Q: What does SevenNet-0 (machine-learned potential) give for SrMgSi (space group #131)?
A: The bulk modulus B$_{0}$ is 42 GPa.

Q: What does PET-OMat-S (machine-learned potential) give for ordered In$_{0.75}$Al$_{0.25}$Sb (space group #38)?
A: The ΔE$_{f}$ is -0.11 eV/atom.

Q: What does GGA-PBEsol give for InGaSSe2 (space group Cc) (-1.5% biaxial strain in the (010) plane)?
A: The strain energy is 2.500 meV per atom and the average of the two in-plane principal stresses (tension taken as positive) is -1.079 GPa.

Task: estimate the mBJ result for LiFeZrSnO$_{6}$ (space group #146) (remark: not the ground state; doubtful).
Answer: direction-averaged hole mass m$_{h}$ (harmonic mean) 2.799 m₀

Q: What does GGA-PBEsol give for Mg$_{4}$Sc$_{4}$ZnAg (space group #65) (remark: doubtful: it relaxed to a cell whose proportions differ from the given one's by over 8%)?
A: The bulk modulus B$_{0}$ is 54 GPa.

Task: estimate the HSE result for 1T-MnO$_{2}$ (space group #164).
Answer: computed VBM–CBM gap 3.41 eV
Experiment gives MnO2 (pyrolusite, P42/mnm) a band gap of 0.25 eV.

Q: What does rVV10 give for At2Br (space group C2)?
A: The lowest Γ-point phonon frequency excluding acoustic modes (imaginary reported as negative) is 16.63 cm⁻¹.

Q: What does DFT-LDA give for HfIr$_{3}$ (space group #221)?
A: The mean atomic volume is 14.9 A^3/atom.
In experiments on it, the volume is 15.13 Å³/atom (diffraction).

Q: What does MS2 give for AuIn$_{5}$S$_{4}$Se$_{4}$ (space group #111) (remark: doubtful: it includes the strain energy of another functional's geometry)?
A: The ΔE$_{f}$ is -0.49 eV/atom.

Task: estimate the r²SCAN result for rock-salt RbCl (space group Fm-3m).
Answer: Poisson's ratio (Hill) 0.288, longitudinal wave velocity of the polycrystalline aggregate 3.181 km/s, isotropic aggregate V$_{S}$ 1.736 km/s and θ$_{D}$ from elastic constants 174.4 K
Experiment gives RbCl (Fm-3m) a Poisson's ratio of 0.295 (rock salt, 298 K, Hill average of single-crystal elastic constants, ultrasonic pulse), a longitudinal speed of sound of 3.068 km/s (rock salt, 300 K, Hill average of single-crystal elastic constants, resonance), a transverse speed of sound of 1.662 km/s (rock salt, 300 K, Hill average from single-crystal stiffnesses, ultrasonic pulse) and a Debye temperature of 165 K (calorimetric, low-temperature limit).

Q: What does PET-OMat-S (machine-learned potential) give for TaRuRhGa (space group #216)?
A: The ΔE$_{f}$ is -0.51 eV/atom.

Q: What does GGA-PBEsol give for Ti2Hf3WC3 (space group P3m1)?
A: The theoretical density is 10.99 g/cc, the ⟨d$_{NN}$⟩ is 2.173 Å, the lattice parameter a is 3.137 Å, the lattice constant c is 15.09 Å and the average Hf-site bond length (3 nearest neighbors) is 2.234 Å.

Q: What does SG4 give for LiCuS (space group #216)?
A: The lowest Γ-point phonon frequency excluding acoustic modes (imaginary reported as negative) is 173.7 cm⁻¹ and the birefringence Δn (n$_{e}$ − n$_{o}$) is 0.000.

Task: estimate the rVV10 result for Hf$_{2}$ZrS$_{4}$Se$_{2}$ (space group #156) (remark: without LO-TO splitting).
Answer: highest optical phonon frequency at Γ 316 cm⁻¹

Task: estimate the r²SCAN result for Ba2FeWO6 (space group Fm-3m) (remark: without LO-TO splitting).
Answer: highest optical phonon frequency at Γ 733 cm⁻¹

Task: estimate the r²SCAN result for Rb$_{2}$SCl$_{6}$ (space group #225).
Answer: direction-averaged hole mass m$_{h}$ (harmonic mean) 2.171 m₀

Q: What does vdW-DF3-opt2 give for HfMo$_{2}$Si$_{2}$C$_{5}$ (space group #156)?
A: The computed VBM–CBM gap is 0.00 eV.

Task: estimate the MACE-MPA-0 (machine-learned potential) result for ZnIn$_{2}$GeO$_{6}$ (space group #146).
Answer: second-order elastic constant C$_{44}$ 41.39 GPa, Poisson's ratio (Hill) 0.270, longitudinal wave velocity of the polycrystalline aggregate 5.087 km/s, isotropic aggregate V$_{S}$ 2.855 km/s and θ$_{D}$ from elastic constants 416.5 K

Task: estimate the GGA-PBEsol result for HfPdNiAl (space group #216).
Answer: ΔE$_{f}$ -0.70 eV/atom

Q: What does GGA-PBEsol give for ordered GaAs$_{0.75}$Sb$_{0.25}$ (space group #160)?
A: The lowest Γ-point phonon frequency excluding acoustic modes (imaginary reported as negative) is 40.30 cm⁻¹.

Task: estimate the PET-OMat-S (machine-learned potential) result for NaLaSeS (space group C2/m).
Answer: mean atomic volume 27.3 A^3/atom

Q: What does optB88-vdW give for NaTlCdTe$_{2}$ (space group #12)?
A: The computed E$_{g}$^dir is 1.054 eV.

Q: What does PBEsol+DMFT give for VAu$_{3}$ (space group #221)?
A: The largest long-lived d-shell local moment in the paramagnetic state is 3.336 μB and the maximum equal-time d-shell moment is 3.488 μB.

Task: estimate the r²SCAN result for ZrTi3Ag4In4 (space group P-43m).
Answer: mean atomic volume 21.3 A^3/atom

Task: estimate the GGA-PBEsol result for ordered Ba$_{0.5}$Sr$_{0.5}$Te (space group #166) (under uniaxial strain of -1.5% in the [11$\bar{2}$0] direction) (remark: without LO-TO splitting).
Answer: highest optical phonon frequency at Γ 135 cm⁻¹

Q: What does DSH give for AsSeCl (space group P3m1) (at 3 GPa)?
A: The computed VBM–CBM gap is 1.61 eV.

Q: What does GGA-PBEsol give for Mg$_{2}$PbSnSe$_{4}$ (space group #10)?
A: The theoretical density is 5.971 g/cc, the ⟨d$_{NN}$⟩ is 2.822 Å, the lattice parameter a is 7.033 Å, the cell length b is 4.063 Å, the lattice constant c is 7.116 Å and the ∠(a, c) of the conventional cell is 109.2 °.

Task: estimate the GGA-PBEsol result for calcite-type ScBO$_{3}$.
Answer: lattice parameter a 4.765 Å, lattice constant c 15.22 Å, theoretical density 3.455 g/cc and ⟨d$_{NN}$⟩ 1.531 Å
In experiments on it, a = 4.75, c = 15.27 Å (calcite type) and the density is 3.45 g/cm³ (calcite type).

Task: estimate the mBEEF result for AgCuCdSiTe$_{4}$ (space group #82) (+1% (110) biaxial strain).
Answer: computed E$_{g}$^dir 0.614 eV

Q: What does GGA-PBEsol give for In3Ga2AsSb4 (space group R3m)?
A: The bulk modulus B$_{0}$ is 48 GPa.

Task: estimate the HSE06+D3 result for LaF$_{2}$I (space group #166) (remark: without LO-TO splitting).
Answer: highest optical phonon frequency at Γ 353 cm⁻¹

Q: What does r²SCAN give for HfZr$_{2}$N$_{3}$ (space group #187) (same cell size and shape as HfNb$_{2}$N$_{3}$)?
A: The ⟨d$_{NN}$⟩ is 2.221 Å and the average Zr-site bond length (6 nearest neighbors) is 2.238 Å.